Calculated properties

Ag₇Sn (Fm-3m, no. 225), under biaxial strain of +1.5% in the (111) plane, other dimensions fixed / LDA / density of states within about 0.2 eV of the Fermi energy: 0.251 states/eV per atom / strain-induced change in total energy: 6.498 meV/atom / half-trace of the in-plane stress tensor (compression negative): 3.964 GPa
Ti₃Fe₂In (P4/mmm, no. 123) / r2SCAN+rVV10 / density of states within about 0.4 eV of the Fermi energy: 0.584 states/eV per atom
CsHF (C2/m) / PBEsol+D4 (remark: without LO-TO splitting) / highest Γ-point phonon frequency: 3959 1/cm
Sc₄Se₃STe₂ (C2, no. 5) / HISS / m_e*: 0.56 m0
BaCaZnCd (F-43m, no. 216) / GGA-PBEsol (remark: doubtful) / ρ(300 K): 47.5 μΩ cm
ZnCdBr4 (P2221) / GGA-PBEsol / frequency of the lowest Γ-point optical mode (negative values denote imaginary frequencies): 23.01 1/cm / one-third of the trace of the high-frequency dielectric tensor: 3.598 / long-wavelength refractive index n_∞ averaged over polarisation directions: 1.897
RbNa2H3 (Immm) / LDA / V/N: 16.7 A^3/atom
zinc-blende AlP (F-43m, no. 216), under biaxial strain of -0.5% in the (110) plane / HSE06+BSE / n at 589 nm including e–h interaction: 3.107; vs experimental value: unstrained AlP (F-43m): refractive index 3.03 (near the band gap wavelength)
LuSbO₄ (P2/c, no. 13) / ωB97X / theoretical minimum direct band gap: 9.294 eV
TiIrRhIn (I-4m2), +1% biaxial strain in the (001) plane / HSE06 / theoretical VBM–CBM gap: 0.00 eV
KAsF₆ (R-3, no. 148), -1.5% axial strain in the [0001] direction / r²SCAN / lattice parameter along the a axis: 7.327 Å / cell length c: 7.061 Å / ρ_calc: 3.460 g cm⁻³ / mean distance to the closest neighbouring atom: 1.881 Å / shortest F–X distance (X in the first shell): 1.740 Å / longest center-to-vertex distance in the F coordination polyhedron: 1.740 Å; vs experimental value: unstrained KAsF6 (R-3): a = 7.39 Å (single crystal, single-crystal XRD)
Y₃Ni₂Ag (P4/mmm, no. 123) / PET-OMat-S (machine-learned potential) / frequency of the lowest Γ-point optical mode (negative values denote imaginary frequencies): 54.10 1/cm
In₃AlP₃As (Amm2, no. 38), under biaxial strain of +2.4% in the (010) plane / r2SCAN+D3(BJ)-ATM (remark: without LO-TO splitting) / highest Γ-point phonon frequency: 395 1/cm
ScB₃N₄ (P-4m2, no. 115), keeping the AlB₃N₄ lattice / mBEEF / theoretical minimum direct band gap: 1.660 eV
Ta2Ti2GeSi (P4mm), +1.5% shear strain between [110] and [001] / PET-OMAD-S (machine-learned potential) / strain-induced change in total energy: 0.635 meV/atom / shear stress: 0.893 GPa
Ca2HgP2 (I4/mmm), on the lattice of Sr2HgP2 / r2SCAN0 / theoretical VBM–CBM gap: 1.84 eV